{"formula": "SnPtSSe3", "sg": "Cm, no. 8", "xc": "LDA", "average volume per atom [A^3/atom]": 21.7}
{"formula": "YCu2AlIn", "sg": "I4mm, no. 107", "case": "external pressure of 5 GPa", "xc": "PBEsol", "electronic DOS in a window of about ±0.2 eV centered on the Fermi energy [states/eV per atom]": 0.524}
{"formula": "Pd2BiTe3", "sg": "P-3m1", "xc": "r²SCAN", "C33 [GPa]": 63.61, "C44 [GPa]": 29.45, "Poisson's ratio from the Hill-averaged bulk and shear moduli": 0.332, "longitudinal sound velocity vl (polycrystalline) [km/s]": 3.072, "transverse acoustic velocity vT in polycrystalline form [km/s]": 1.540, "ΘD (elastic) [K]": 174.2}
{"formula": "YAlCO", "sg": "R-3m, no. 166", "case": "uniaxially strained by -1.6% along [11-20]", "xc": "PBEsol", "remark": "doubtful", "average electron effective mass [m_0]": 0.37}
{"formula": "Sc2YAlN4", "sg": "P4mm, no. 99", "xc": "HSE06", "unit cell dimension a [Å]": 3.219, "unit cell dimension c [Å]": 9.010, "density ρ [g/cm^3]": 4.658, "mean NN distance [Å]": 2.122}
{"formula": "Cs6AgAuSe2", "sg": "P-6m2, no. 187", "xc": "HSE06", "computed min. direct gap [eV]": 2.263}
{"formula": "A15 Cr3Pt", "sg": "Pm-3n, no. 223", "xc": "PET-OMat-S (machine-learned potential)", "average volume per atom [A^3/atom]": 13.5, "expt.": "volume = 13.03 Å³/atom (diffraction)"}
{"formula": "SrTa2Sb2O11", "sg": "Cm", "xc": "PBEsol", "average electron effective mass [m_0]": 0.49}
{"formula": "Ag2HgSiSe3Te", "sg": "Cm, no. 8", "case": "ε_biax = -1.5% in the (010) plane", "xc": "r²SCAN", "average volume per atom [A^3/atom]": 26.8}
{"formula": "Sn2WMoS8", "sg": "P3m1", "xc": "MACE-MPA-0+D3(BJ) (machine-learned potential)", "remark": "without LO-TO splitting", "maximum zone-center phonon frequency (no LO-TO splitting) [cm^-1]": 427}
{"formula": "Cu2MnGeS4", "sg": "I-42m, no. 121", "xc": "sX-LDA", "maximum atom-resolved spin moment [μB]": 4.654, "expt.": "Cu2MnGeS4 (Pmn21): ordered moment = 4.3 μB (for Mn, neutron diffraction)"}
{"formula": "FePt5", "sg": "Cmmm, no. 65", "case": "↑↓↑↓ spin stacking of (110) planes", "xc": "r²SCAN", "magnetization M [μB/atom]": 0.00}
{"formula": "orthorhombic SrCuO2", "case": "uniaxially strained by -1% along [010]", "xc": "LDA", "electronic DOS in a window of about ±0.2 eV centered on the Fermi energy [states/eV per atom]": 0.749, "maximum atom-resolved spin moment [μB]": 0.000}
{"formula": "Sc4Sb2AsP", "sg": "P-3m1, no. 164", "xc": "HISS", "average volume per atom [A^3/atom]": 22.4}
{"formula": "HfVSi4C6", "sg": "Cm, no. 8", "xc": "r²SCAN", "density ρ [g/cm^3]": 4.987, "mean NN distance [Å]": 1.917, "unit cell dimension a [Å]": 5.546, "unit-cell edge length b [Å]": 9.611, "unit cell dimension c [Å]": 5.527, "angle β between the conventional lattice vectors a and c [degrees]": 110.7}
{"formula": "LiNi4Sb2", "sg": "R-3m", "xc": "r²SCAN", "average volume per atom [A^3/atom]": 15.9}
{"formula": "SrIn", "sg": "R-3m, no. 166", "case": "CuPt-type starting geometry", "xc": "r2SCAN+D3(BJ)-ATM", "average volume per atom [A^3/atom]": 35.9}
{"formula": "AgLaSe2", "sg": "R-3m", "xc": "MACE-MPA-0 (machine-learned potential)", "bulk modulus B [GPa]": 50}
{"formula": "WTi2Se6", "sg": "P-6m2, no. 187", "xc": "PBEsol+DMFT", "long-time d-shell moment in the paramagnet (maximum over sites) [μB]": 0.074, "largest equal-time local magnetic moment of any d shell [μB]": 1.482, "QP mass enhancement": 1.081}
{"formula": "V2WMn2", "sg": "R-3m", "xc": "PBEsol", "C33 [GPa]": 402.0, "C44 [GPa]": 129.1, "Poisson's ratio from the Hill-averaged bulk and shear moduli": 0.309, "longitudinal sound velocity vl (polycrystalline) [km/s]": 6.274, "transverse acoustic velocity vT in polycrystalline form [km/s]": 3.301, "ΘD (elastic) [K]": 475.3}
{"formula": "MoGe3S4Se4", "sg": "P3m1, no. 156", "xc": "PBEsol+DMFT", "long-time d-shell moment in the paramagnet (maximum over sites) [μB]": 0.292, "largest equal-time local magnetic moment of any d shell [μB]": 1.878, "QP mass enhancement": 1.147}
{"formula": "Mo2Zr2S5Te3", "sg": "P3m1, no. 156", "case": "using the Mo2W2S5Te3 cell parameters", "xc": "rSCAN", "magnetization M [μB/atom]": 0.08}
{"formula": "Cs2KSnOF5", "sg": "I4mm", "xc": "HSE06", "bulk modulus B [GPa]": 29}
{"formula": "Ca2Si3O8", "sg": "C2/m, no. 12", "xc": "PBEsol", "average volume per atom [A^3/atom]": 10.4}